Simulation summary

| crystal | space group | system | method | remark | top zone-centre optical mode [cm⁻¹] | experiment |
|---|---|---|---|---|---|---|
| Gd3GaO (gadolinium gallium oxide) | Pm-3m | uniaxial [001] strain of -3.6%, laterally clamped | MACE-MPA-0 (machine-learned potential) | not the ground state; without LO-TO splitting | 417 | - |
| Bi2O2Se | I4/mmm | biaxial ε_∥ = +2%, (100) plane | PBEsol | without LO-TO splitting | 423 | - |
| PbTa2O6 (lead tantalum oxide) | C2/m | - | MACE-MPA-0 (machine-learned potential) | without LO-TO splitting | 805 | - |
| ScAlCO | P63mc | -0.8% uniaxial strain along [1-100] | r2SCAN | without LO-TO splitting | 836 | - |
| Zn4SSe2Te | I-42m | uniaxially strained by -1% along [001] | r2SCAN | without LO-TO splitting | 293 | - |
| Pd4Au3Al intermetallic | I4/mmm | - | PET-OMat-S (machine-learned potential) | without LO-TO splitting | 213 | - |
| scheelite-type CaWO4 | - | at a pressure of 3 GPa | HSE06 | without LO-TO splitting | 956 | CaWO4 (I41/a) at ambient pressure: highest zone-centre phonon = 910 cm⁻¹ (spontaneous Raman) |
| MnTe2 (manganese telluride) | P-3m1 | - | rVV10 | without LO-TO splitting | 218 | MnTe2 (Pa-3): highest zone-centre phonon = 183 cm⁻¹ (single crystal, polarised Raman scattering) |
| GeO2 | Pna21 | - | PET-OMAD-S (machine-learned potential) | without LO-TO splitting | 906 | GeO2 (rutile-type, P42/mnm): highest zone-centre phonon = 873 cm⁻¹ (300 K, micro-Raman spectroscopy) |
| In2GaN2As | P3m1 | - | LDA | without LO-TO splitting | 596 | - |
| ScSbSe | P4/nmm | uniaxially strained by +1.5% along [001] | HSE06 | without LO-TO splitting | 251 | - |
| Sc3Sb2Se | Immm | uniaxial [100] strain of -3.6%, laterally clamped | r2SCAN | without LO-TO splitting | 260 | - |
| Sr2SiF8 | C2/m | uniaxially strained by +3% along [001] | HSE06 | without LO-TO splitting | 806 | - |
| LaAg3Ga | Cm | - | PET-OMat-S (machine-learned potential) | without LO-TO splitting | 203 | - |
| Cu4SnSiS6 | Cm | biaxial ε_∥ = -2.4%, (001) plane | HSE06 | without LO-TO splitting | 564 | - |
| V2Ru3Zn intermetallic | P4/mmm | - | PET-MAD-S 1.6 (machine-learned potential) | without LO-TO splitting | 331 | - |
| CuF3 (copper fluoride) | P6322 | biaxial ε_∥ = -3%, (10-10) plane | GAM | without LO-TO splitting | 482 | - |
| MgScRuCu intermetallic | F-43m | - | MACE-MPA-0 (machine-learned potential) | without LO-TO splitting | 270 | - |
| HgSnSe (mercury tin selenide) | Cmme | biaxial ε_∥ = +2%, (001) plane | r²SCAN+rVV10 | without LO-TO splitting | 154 | - |
| Hf3Ga5 intermetallic | Pmmm | - | HSE06 | without LO-TO splitting | 217 | - |
| pyrite-type MgO2 | - | biaxial ε_∥ = -1.5%, (001) plane | GAM | without LO-TO splitting | 868 | - |
| ZrNbV4 intermetallic | F-43m | uniaxially strained by +1% along [111] | PBEsol | without LO-TO splitting | 310 | - |
| PbB2SnO6 | R-3 | - | PBEsol | without LO-TO splitting | 1216 | - |
| In2GaN3 | P-3m1 | -0.75% uniaxial strain along [0001] | PBEsol | without LO-TO splitting | 561 | - |